DFT results

* Sn$_2$GaAg (P4/mmm, No. 123): DFT-LDA enthalpy of formation 0.05 eV atom⁻¹
* ZnNiPtHf (F$\bar{4}$3m, No. 216), (111)-plane biaxial strain: +2%: PET-OMat-S (machine-learned potential) E$_{strained}$ − E$_{unstrained}$ 8.018 meV per atom, mean in-plane stress (negative in compression) 4.379 GPa
* Ni$_4$PdCu$_3$ (R$\bar{3}$m, No. 166): EAM (force field) shear modulus (VRH average) 62.38 GPa, VRH Young's modulus 162.4 GPa, stiffness matrix element C11 242.4 GPa, stiffness matrix element C12 94.49 GPa, stiffness matrix element C13 75.00 GPa, stiffness matrix element C33 257.1 GPa
* Zr2As2TeSe (Imm2): rev-vdW-DF2 average volume per atom 22.2 Å³/atom
* stannane (C2/c, No. 15): rVV10 (remark: doubtful: two programs disagree under rVV10) average volume per atom 14.4 Å³/atom
* D03 triiron aluminide, (001)-plane biaxial strain: -1%: SevenNet-0 (machine-learned potential) (remark: without LO-TO splitting) highest optical phonon frequency at Γ 341 cm-1
* Ag$_6$SrF$_8$ (R$\bar{3}$, No. 148): PET-MAD-S 1.6 (machine-learned potential) stiffness matrix element C44 26.57 GPa, isotropic Poisson ratio (VRH) 0.418, polycrystalline P-wave velocity 3.491 km s⁻¹, v$_t$ (polycrystal) 1.307 km s⁻¹, θ$_D$ from elastic constants 176.8 K
* GaCuCl$_4$ (I$\bar{4}$, No. 82), (001)-plane biaxial strain: -1%: DD-r2SCANH theoretical energy gap 5.56 eV
* InGaSrS$_4$ (P4/nbm, No. 125): HSE06 hybrid DFT θ$_D$ from elastic constants 255.9 K
* Ta$_2$TiZrSi$_2$ (P4mm, No. 99): DFT (PBEsol) average volume per atom 17.0 Å³/atom
* ReTi$_2$ (P$\bar{3}$m1, No. 164): HSE06 hybrid DFT (remark: doubtful: it includes the strain energy of another functional's geometry) enthalpy of formation -0.36 eV atom⁻¹
* Zn$_5$Hg$_2$S$_4$Se$_3$ (R3m, No. 160): PET-OMAD-S (machine-learned potential) lowest optical-branch frequency at the BZ center (negative for an imaginary mode) 20.96 cm-1
* Ga$_4$N$_3$As (P3m1, No. 156), +1.5% strain applied along the [1$\bar{1}$00] axis: DFT-LDA density of states N(E) averaged over approximately E$_F$ ± 0.2 eV 0.100 states/eV per atom
* SnCdAu$_2$S$_4$ (I$\bar{4}$2m, No. 121): HSE06 hybrid DFT average volume per atom 24.2 Å³/atom
* BiSbTe (C2/m, No. 12), at 1 GPa: r2SCAN+D4 density of states N(E) averaged over approximately E$_F$ ± 0.2 eV 0.133 states/eV per atom
* w-boron nitride, +1.2% strain applied along the [1$\bar{1}$00] axis: r2SCAN meta-GGA average volume per atom 6.0 Å³/atom [measured: unstrained BN (F-43m): volume 5.91 Å³/atom (diffraction)]
* Zn₄SSeTe₂ (R3m): MACE-MPA-0 (machine-learned potential) K$_0$ 47 GPa
* MgCaS$_2$ (Cmcm, No. 63): DFT-LDA enthalpy of formation -1.88 eV atom⁻¹
* Hf$_3$STe$_3$Se$_2$ (P1, No. 1): rVV10 enthalpy of formation -1.08 eV atom⁻¹
* Al$_4$InAsSb$_4$ (R3m, No. 160): PET-OMat-S (machine-learned potential) average volume per atom 30.0 Å³/atom
* Sc$_2$OS$_2$ (Cmc2$_1$, No. 36): HSE06+D3(BJ) enthalpy of formation -2.78 eV atom⁻¹
* MoW$_2$GeC$_4$ (P3m1, No. 156): DFT (PBEsol) (remark: without LO-TO splitting) highest optical phonon frequency at Γ 733 cm-1
* LiHBrI (Pm, No. 6): HSE06 hybrid DFT theoretical minimum direct band gap 4.640 eV
* PtMnBr$_6$ (R$\bar{3}$, No. 148): DFT (PBEsol) (remark: not the ground state) theoretical energy gap 0.33 eV